| Crystal | Symmetry | System | observed | Functional | Calculated minimum direct band gap [eV] |
|---|---|---|---|---|---|
| rock-salt barium telluride | - | -1% biaxial strain in the (110) plane | - | mBJ | 2.506 |
| B2NP | P-4m2 | - | - | DFT-PBEsol | 1.077 |
| rock-salt strontium sulfide | No. 225 | at 8 GPa | SrS (NaCl type, Fm-3m) at ambient pressure: smallest direct gap = 4.83 eV (single crystal, 2 K, direct gap at X point) | DFT-HSE06 | 3.631 |
| NaCl-type potassium bromide | - | - | band gap = 7.4 eV | HSE06@PBE | 5.624 |
| BeZnS2 | No. 156 | +3% uniaxial strain along [0001] | - | HSE06@PBE | 4.110 |
| AlScIn2N4 | No. 119 | - | - | optB88-vdW | 1.137 |
| boron nitride (BN) | No. 216 | -1% uniaxial strain along [110] | BN (hexagonal layered, P63/mmc): smallest direct gap = 6.36 eV (film, 300 K, photocurrent excitation spectroscopy) | DFT-PBEsol | 8.634 |
| half-Heusler yttrium platinum antimonide | - | - | band gap = 0.16 eV (high-temperature resistivity) | GW (G0W0@PBE) | 0.690 |
| ScInN2 | No. 115 | +1.2% uniaxial strain along [001] | - | DFT-PBEsol | 1.898 |
| cubic sodium antimonide | No. 225 | - | Na3Sb (hexagonal, P63/mmc): band gap = 1.1 eV (n-type photocathode) | DFT-HSE06 | 1.145 |
| cesium tellurium iodide (Cs2TeI6) | No. 225 | +2.4% biaxial strain in the (001) plane, other dimensions held | - | HSE06@PBE | 2.244 |
| antifluorite Rb2Se | Fm-3m | -2.25% biaxial strain in the (001) plane | - | HSE06@PBE | 3.027 |
| zinc-blende ZnO | - | +0.75% biaxial strain in the (001) plane | unstrained ZnO (zinc blende, F-43m): band gap = 3.27 eV | DFT-PBE | 0.819 |
| BeZnSe2 | R3m | +1.5% biaxial strain in the (0001) plane | - | DFT-r2SCAN | 2.873 |
| delafossite AgInO2 | R-3m | +1.5% biaxial strain in the (0001) plane | unstrained AgInO2 (3-layer polytype, R-3m): smallest direct gap = 3.0 eV (powder, diffuse reflectance) | DFT-r2SCAN | 1.558 |
| InAlPAs | P3m1 | +2.4% biaxial strain in the (0001) plane | - | HSE06@PBE | 1.740 |